First-principles data

[LDA] orthorhombic Mo2C, at a pressure of 2.5 GPa: calculated band-gap energy = 0.00 eV; vs observed: Mo2C (Pbcn) at ambient pressure: band gap 0 eV (a metal, no gap)
[HSE06@PBE] orthorhombic MoWO6 (Imma, No. 74): calculated band-gap energy = 1.80 eV
[r²SCAN] AuGaTe2 (P-3m1), on the lattice of AuAlTe2: calculated band-gap energy = 0.00 eV
[PBE] ZnSiN2 (P3m1): calculated band-gap energy = 0.61 eV
[PBE] cubic InCa2Li (Fm-3m, No. 225): calculated band-gap energy = 0.00 eV
[PBE0@PBE] orthorhombic NbLaSr2O6 (Pmm2, No. 25), biaxially strained by -1.5% in the (001) plane: calculated band-gap energy = 4.73 eV
[HSEsol] tetragonal GaCuO2 (I4mm, No. 107), at a pressure of 8 GPa: calculated band-gap energy = 0.00 eV; vs observed: GaCuO2 (phase not stated) at ambient pressure: optical gap 3.6 eV (direct absorption edge, at F and L points)
[LDA] h-BN (P6_3/mmc, No. 194), at a pressure of 3 GPa: calculated band-gap energy = 2.78 eV; vs observed: BN (hexagonal, P63/mmc) at ambient pressure: band gap 6.4 eV (approximate)
[BLYP] L10 PtPd: calculated band-gap energy = 0.00 eV
[PBEsol] tetragonal AlW4Nb2Ta (P4/mmm, No. 123): calculated band-gap energy = 0.00 eV
[B3PW91] rhombohedral PbSnSSe (R3m, No. 160) (remark: doubtful: the step to a band edge, which was taken from another method's bands, may not hold here): calculated band-gap energy = 0.19 eV
[GW (G0W0 from PBE)] HfO2 (P42/nmc), at 5 GPa: calculated band-gap energy = 6.13 eV; vs observed: HfO2 (monoclinic, P21/c) at ambient pressure: band gap 5.7 eV